Pd5NiGe3 (Amm2) (-0.8% biaxial strain in the (001) plane) was studied in TPSS, where its calculated bandgap energy equals 0.00 eV.
Within GW (G0W0@PBE), SnCO4 (I-4, no. 82) is found to have a calculated minimum vertical band gap of 5.259 eV.
ZnCuSi (P-62m, no. 189) was studied in GGA-PBEsol (remark: doubtful: it includes the strain energy of another functional's geometry), where its formation energy equals 0.14 eV per atom.
Na4Li2Mn3O6 (C2/c, no. 15) was studied in PBE+U, where its total magnetic moment per atom equals 0.00 μ_B/atom.
Within PET-OMAD-S (machine-learned potential), ZrSi5C6 (P3m1, no. 156) is found to have a volume of 11.3 Å³ per atom.
Within HSE, BaCdFeH6 (F-43m, no. 216) is found to have a calculated minimum vertical band gap of 2.891 eV.
Cs2GeCl6 (Fm-3m) (-1.5% biaxial strain in the (001) plane) was studied in PET-MAD-S 1.6 (machine-learned potential), where its min. optical phonon freq. at Γ (imag. as negative) equals 54.21 cm^-1.
In2GaAlO6 (Cm, no. 8) (+2% biaxial strain in the (001) plane) was studied in DFT-LDA, where its E(ε) − E(0) equals 6.318 meV per atom and its ⟨σ∥⟩ (tension positive) equals 4.480 GPa.
Within rigid-ion Morse (force field), SnSi3O8 (Cmmm) (+2.4% uniaxial strain along [100]) is found to have a volume of 9.3 Å³ per atom.
Within GGA-PBEsol, Ag2Te (I4/mmm, no. 139) is found to have a total energy with respect to the P21/c structure of 71.55 meV per atom.
Within GGA-PBEsol, Cd4Sb2O (I4/mmm, no. 139) is found to have a ρ of 7.532 g cm⁻³, an avg. NN distance rNN of 2.460 Å, a lattice parameter a of 4.695 Å, a c-axis lattice parameter of 14.19 Å and an average distance from the Cd site to the atoms in its nearest-neighbour shell of 2.338 Å.
Within PW91, NiAs-type TiSe is found to have a DOS within ~0.2 eV of EF of 0.655 states/eV per atom and an average band velocity magnitude at EF of 2.531 10⁵ m/s.
Within revTPSS, Sc3InBN5 (R3m, no. 160) is found to have a harmonic mean of the directional hole effective masses of 0.599 m₀.
AuCuSn8 (C222, no. 21) (+1% uniaxial strain along [100]) was studied in GGA-PBEsol, where its volume equals 24.2 Å³ per atom.
Within GGA-PBE, ScB3N4 (P3m1, no. 156) is found to have a formation energy of -0.99 eV per atom.
Within DFT-LDA, SiO2 (Fd-3m, no. 227) (-1.2% uniaxial strain along [111]) is found to have a calculated minimum vertical band gap of 6.713 eV. Measurements on unstrained SiO2 (P42/mnm) find an optical gap of 8.75 eV (single crystal, 290 K, optical absorption threshold).
Within GGA-PBEsol, Al2Se3 (R3, no. 146) (+1.5% biaxial strain in the (0001) plane) is found to have a harmonic mean of the directional hole effective masses of 1.232 m₀, an E(ε) − E(0) of 2.843 meV per atom and a ⟨σ∥⟩ (tension positive) of 1.284 GPa.
Within GGA-PBEsol, cubic CaTiO3 (at 1.5 GPa) is found to have an average electron effective mass of 0.53 m₀.
Within GGA-PBEsol, SrCaAsCl (Pmmm, no. 47) is found to have a shear modulus (VRH average) of 27.08 GPa, an E_VRH of 66.08 GPa, a Poisson's ratio (Hill) of 0.220, an isotropic aggregate VP of 4.586 km s⁻¹, a speed of sound (shear waves, polycrystal) of 2.747 km s⁻¹ and a Debye temperature from elastic wave velocities of 299.6 K.
ZnSiCl6 (R-3, no. 148) was studied in GGA-PBE (remark: without LO-TO splitting), where its top zone-centre optical mode equals 351 cm^-1.
Within GGA-PBE, Ni3Au2Cd3 (Pmmm, no. 47) (+1.12% shear strain between [100] and [001]) is found to have an avg. NN distance rNN of 2.741 Å, a shortest center-to-vertex distance in the Ni coordination polyhedron of 2.708 Å and a longest Ni bond length in the first coordination shell of 2.944 Å.
Within SCC-DFTB (tight binding), hcp Ag (started as hcp) is found to have a DOS within ~0.2 eV of EF of 0.344 states/eV per atom, an average band velocity magnitude at EF of 11.48 10⁵ m/s, a shear modulus (VRH average) of 18.08 GPa, an E_VRH of 51.35 GPa, an energy relative to the face-centred cubic (fcc) structure of 2.10 meV per atom and a Poisson's ratio (Hill) of 0.420. As measured, Ag (Fm-3m) has a shear modulus of 28 GPa (approximate) and a Poisson's ratio of 0.38 (298 K). As measured, Ag (fcc, Fm-3m) has a Young's modulus of 75.8 GPa.
Within PBE0@PBE, Cs2NaAlCl6 (Fm-3m) (-1% biaxial strain in the (001) plane) is found to have a calculated minimum vertical band gap of 6.361 eV.
Within GGA-PBE, Y2TaNbO8 (C222, no. 21) (+2.4% uniaxial strain along [001], other dimensions held) is found to have an E(ε) − E(0) of 5.745 meV per atom and a stress along the uniaxial loading direction (positive for tension) of 5.389 GPa.